First-principles data

According to GFN1-xTB (tight binding), ordered InP₀.₃₇₅As₀.₆₂₅ (Pm) (Pm site ordering, fraction of unlike pairs = 42%) has a volume of 27.4 Å³ per atom. At the PBE level, AlMo (Cmmm) shows a volume of 15.3 Å³ per atom. According to LDA, GeSc2Sb2Te7 (P3m1) has a volume of 29.1 Å³ per atom. According to PBEsol, Co2PdNi (R-3m) has a volume of 11.6 Å³ per atom. According to MACE-MPA-0 (machine-learned potential), Hf₃Zr₄N₇ (C2/m) (under biaxial strain of +1% in the (001) plane) has a volume of 12.1 Å³ per atom. At the PBE level, ordered TlGaSe₀.₅Te₁.₅ (Fmm2) (4.5 GPa) shows a volume of 27.0 Å³ per atom. At the SevenNet-l3i5 (machine-learned potential) level, dhcp Pd shows a volume of 15.5 Å³ per atom. Experimentally, Pd (Fm-3m) has a volume of 14.71 Å³/atom (diffraction). According to PBEsol, YFeO3 (P63/mmc) (spins ferromagnetic) has a volume of 12.2 Å³ per atom. As measured, YFeO3 (Pnma) has a volume of 11.19 Å³/atom (diffraction). At the PET-OMat-S+D3(BJ) (machine-learned potential) level, ordered In₀.₅Al₀.₅Sb (P3m1) shows a volume of 32.0 Å³ per atom. At the PBEsol level, WTiO₅ (I4mm) shows a volume of 17.3 Å³ per atom. According to PBEsol, GaB₅As₆ (Pmm2) has a volume of 14.9 Å³ per atom. According to CHGNet 0.3.0+D3(BJ) (machine-learned potential), 2H beta-GaSe (under biaxial strain of -2.4% in the (0001) plane) has a volume of 23.2 Å³ per atom. Experimentally, unstrained GaSe (P63/mmc) has a volume of 24.13 Å³/atom (diffraction). At the CHGNet 0.3.0 (machine-learned potential) level, fluorite-type CoSi2 (Fm-3m) shows a volume of 12.9 Å³ per atom. Experimentally, it has a volume of 12.87 Å³/atom (diffraction). At the SevenNet-l3i5 (machine-learned potential) level, Sc₂GeSiO₇ (Cm) shows a volume of 12.3 Å³ per atom. At the PBE level, ordered Ge₁.₅Si₁.₅N₄ (R-3m) (under biaxial strain of +0.5% in the (0001) plane) shows a volume of 9.4 Å³ per atom. According to PET-OMat-S (machine-learned potential), shandite-type Sn₂Ni₃S₂ (R-3m) (under biaxial strain of +0.5% in the (10-10) plane) has a volume of 16.7 Å³ per atom. In experiments on unstrained Sn2Ni3S2 (R-3m), the volume is 16.19 Å³/atom (diffraction). According to PBEsol, BaGa2ZrO6 (P4/mmm) has a volume of 11.2 Å³ per atom. According to PET-OMat-S (machine-learned potential), Fe₄As (Pm-3m) has a volume of 16.4 Å³ per atom. According to r2SCAN, CrPbO₃ (Pm-3m) (remark: not the ground state) has a volume of 11.5 Å³ per atom. At the PET-OMat-S (machine-learned potential) level, Hf2NbTi2C5 (Imm2) (-1% biaxial strain in the (001) plane) shows a volume of 11.2 Å³ per atom. According to LDA, NaCsTe (P4/nmm) has a volume of 38.4 Å³ per atom. At the PBE+U level, Fe₄Y₂Sr₂O₁₁ (Cmmm) shows a volume of 12.4 Å³ per atom. According to r2SCAN, ordered Hf₀.₅Zr₀.₅TiMoN₃ (Pm) has a volume of 10.6 Å³ per atom. At the SevenNet-0 (machine-learned potential) level, FeCrO₃ (R3c) (under biaxial strain of -1% in the (0001) plane) shows a volume of 10.3 Å³ per atom. According to PET-OMAD-S (machine-learned potential), ordered CdAl₁.₅Ga₀.₅S₄ (C2) (under biaxial strain of +4.5% in the (010) plane) has a volume of 22.8 Å³ per atom. According to r2SCAN, Ni₂RuSi₆ (P-3m1) has a volume of 13.6 Å³ per atom. According to PET-OMat-S (machine-learned potential), VLi₈O₆ (R-3) has a volume of 8.4 Å³ per atom. At the SevenNet-l3i5 (machine-learned potential) level, Ta₂O₅ (Cm) shows a volume of 13.2 Å³ per atom. Experimentally, Ta2O5 (Pmmm) has a volume of 12.73 Å³/atom (diffraction). At the SCAN level, wurtzite GaAs (P63mc) shows a volume of 22.7 Å³ per atom. When GaAs (F-43m) is measured, the volume is 22.59 Å³/atom (diffraction). According to PBEsol, ordered Cd₀.₅Zn₀.₅S₀.₂₅Se₀.₇₅ (Pm) has a volume of 24.3 Å³ per atom. At the PBE+D4 level, InBSb₂ (P-4m2) shows a volume of 25.9 Å³ per atom. At the LAK level, KGeAsCl₂ (P-6m2) shows a volume of 29.3 Å³ per atom.